DFT results

At the rev-vdW-DF2 level, a sheet of CdCl2 (space group R-3m) (5-layer slab) shows a cleavage energy Ecl of 0.20 J/m^2.
According to r2SCAN meta-GGA, LaScNi10 (space group Pmmm) has an electronic density of states near the Fermi level (within about 0.4 eV) of 0.893 states/eV per atom, a spin polarization near the Fermi level of -50.53 % and a maximum atom-resolved spin moment of 0.528 μ_B.
According to r2SCAN meta-GGA, a neutral native Hf interstitial in ordered Hf0.25Zr0.75O2 (space group I-42m) (24-atom supercell) has an E_onset (α = 10 μm⁻¹) of 1.142 eV, a refractive index at a wavelength of 589 nm of 2.482, a refractive index at a wavelength of 193 nm of 2.702 and an imaginary part of the refractive index at 193 nm of 0.543.
According to PET-OMat-S (machine-learned potential), Pt3Ni4 (space group R-3m) has an enthalpy of formation of 0.05 eV per atom.
According to HSE06 hybrid DFT, WCr2 (space group P6_3/mmc) has an electronic density of states near the Fermi level (within about 0.4 eV) of 0.798 states/eV per atom.
According to HISS, substitutional Si on the Al site (12-fold site) in IrCuAl2 (space group Cmme) (substitution level 1/24) has an electronic density of states near the Fermi level (within about 0.4 eV) of 0.101 states/eV per atom.
According to HSE06 hybrid DFT, substitutional Lu on the Nb site in Cu3Nb2O8 (space group P-1) (substitution level 1/4) (remark: not the ground state; doubtful) has a computed widest gap in the density of states around EF of 1.911 eV. In experiments on Cu3Nb2O8 (P-1), the band gap is 2.5 eV (film, 145 nm, 295 K, UV-vis absorption edge).
According to AM05, Ru4CoNi3Al8 (space group I4/mmm) has an electronic density of states near the Fermi level (within about 0.4 eV) of 0.260 states/eV per atom.
According to r2SCAN+D3(BJ)-ATM, PtAg5 (space group P4/mmm) has an electronic density of states near the Fermi level (within about 0.4 eV) of 0.345 states/eV per atom.
At the r2SCAN+rVV10 level, a neutral Mn vacancy in MnCrAlO4 spinel (space group Imma) (28-atom simulation cell, with respect to the elemental phases) shows an energy of formation of 5.19 eV.
According to vdW-DF-cx, the (10-10) facet of La2Cu3Si (space group P6_3/mmc) (14.3 Å thick) has an electronic density of states near the Fermi level (within about 0.2 eV) of 0.626 states/eV per atom.
According to GGA-PBEsol, Ti2Ta2Ru3Cu (space group R3m) has an electronic density of states near the Fermi level (within about 0.4 eV) of 0.756 states/eV per atom.